| compound | space group | case | theory | remark | result | experiment |
|---|---|---|---|---|---|---|
| CoRh5 | No. 123 | - | optB88-vdW | doubtful: it includes the strain energy of another functional's geometry | formation energy 0.05 eV/atom | - |
| BaAuSn3 | I4mm | - | HSE06 | - | wavenumber of the lowest-lying optical phonon at the Brillouin zone centre (negative if imaginary) 50.65 cm⁻¹ | - |
| Br6Cs2HgSn | No. 148 | - | PET-OMAD-S (machine-learned potential) | - | volume per atom 35.5 Å3/atom | - |
| ScCuS2 | P3m1 | - | r²SCAN+D3(BJ)-ATM | - | formation energy -1.58 eV/atom | - |
| SrCdCu4O6 | Pmm2 | - | PBEsol | - | D(E) averaged from about 0.4 eV below to about 0.4 eV above E_F 0.295 states/eV per atom | - |
| KNa2TlBrCl3 | Pm | +3% biaxial strain in the (001) plane, other dimensions held | PBEsol | - | E_strained − E_unstrained 6.536 meV atom⁻¹; average in-plane normal stress (+ tensile, − compressive) 1.193 GPa | - |
| H4Li2Pd | No. 139 | - | r²SCAN | - | formation energy -0.36 eV/atom | - |
| AsGeRu2Y | No. 107 | - | r²SCAN | - | formation energy -0.80 eV/atom | - |
| ordered In0.75Ga0.25P0.75Sb0.25 | No. 6 | - | PBEsol | - | formation energy -0.15 eV/atom | - |
| Al6IrSi2 | No. 189 | - | HSE06 | doubtful: it includes the strain energy of another functional's geometry | formation energy -0.33 eV/atom | - |
| In4Ga3P3As4 | R3m | - | PET-OMAD-S (machine-learned potential) | without LO-TO splitting | top zone-centre optical mode 350 cm⁻¹ | - |
| TiCr3 | Immm | - | LDA | - | D(E) averaged from about 0.2 eV below to about 0.2 eV above E_F 0.837 states/eV per atom; mean Fermi velocity ⟨v_F⟩ 3.508 10⁵ m/s | - |
| BeSe (beryllium selenide) | No. 129 | -0.5% [100] uniaxial strain | HSE06+D3 | without LO-TO splitting | top zone-centre optical mode 636 cm⁻¹ | BeSe (F-43m): highest zone-centre phonon 501 cm⁻¹ (film, Raman scattering) |
| HfTa2VC3 | R3m | - | r²SCAN | - | volume per atom 12.1 Å3/atom | - |
| CaLiMg | No. 107 | - | SCAN | - | volume per atom 27.3 Å3/atom | - |
| TiW2N3 | Cm | - | AM05 | - | D(E) averaged from about 0.2 eV below to about 0.2 eV above E_F 0.321 states/eV per atom | - |
| CdZr5 | No. 65 | - | SOGGA11 | - | volume per atom 23.1 Å3/atom | - |
| BiCsO2 | No. 15 | - | PBEsol | - | average high-frequency dielectric constant 3.985; long-wavelength index of refraction (isotropic average) 1.996 | - |
| Sb2O5 (antimony pentoxide) | No. 15 | - | PBEsol | - | formation energy -1.30 eV/atom | formation enthalpy -232 kcal/mol (298 K) |
| AlGaTe5 | No. 82 | - | PET-OMAD-S (machine-learned potential) | - | compression modulus 22 GPa | - |
| B6Mo2Ti3W | No. 5 | - | HISS | - | D(E) averaged from about 0.4 eV below to about 0.4 eV above E_F 0.156 states/eV per atom | - |
| Ba2Mg2OP2 | No. 139 | - | MACE-MPA-0 (machine-learned potential) | - | volume per atom 22.2 Å3/atom | - |
| InMgPt2 | No. 139 | - | r²SCAN | - | product of resistivity and electron mean free path in the ab plane 18.75 10⁻¹⁶ Ω m²; product of resistivity and electron mean free path along the c direction 7.323 10⁻¹⁶ Ω m² | - |
| SrP2O6 (strontium metaphosphate) | No. 12 | - | PBEsol | - | formation energy -2.26 eV/atom | SrP2O6 (phase not stated): formation enthalpy -587.5 kcal/mol (derived from vapour pressure data, Knudsen effusion) |
| Au2MoPd2 | No. 164 | - | EAM (force field) | - | wavenumber of the lowest-lying optical phonon at the Brillouin zone centre (negative if imaginary) 35.25 cm⁻¹ | - |
| Si2TiZr2 | No. 127 | - | LDA | - | D(E) averaged from about 0.2 eV below to about 0.2 eV above E_F 0.979 states/eV per atom | - |
| Br2Cl2GeIn2 | No. 71 | - | rVV10 | - | formation energy -0.96 eV/atom | - |
| ordered CsAuZn0.5Hg0.5Te2 | No. 21 | - | r²SCAN+D3(BJ)-ATM | - | volume per atom 35.7 Å3/atom | - |
| ordered Mg0.2Hg0.8Se0.2Te0.8 | No. 44 | at 1 GPa | PBEsol | - | wavenumber of the lowest-lying optical phonon at the Brillouin zone centre (negative if imaginary) 13.78 cm⁻¹ | - |
| Li2SnF6 (lithium hexafluorostannate) | No. 162 | - | v2-sregTM | - | computed band gap 5.78 eV | - |
| ordered CsVBr2.5Cl0.5 | No. 38 | - | BLYP+U | not the ground state | maximum site-projected spin moment 2.711 μB | - |
| Bi2Se2IBr | Pm | +2.4% uniaxial strain along [001] | r²SCAN+D3(BJ) | - | wavenumber of the lowest-lying optical phonon at the Brillouin zone centre (negative if imaginary) 37.58 cm⁻¹ | - |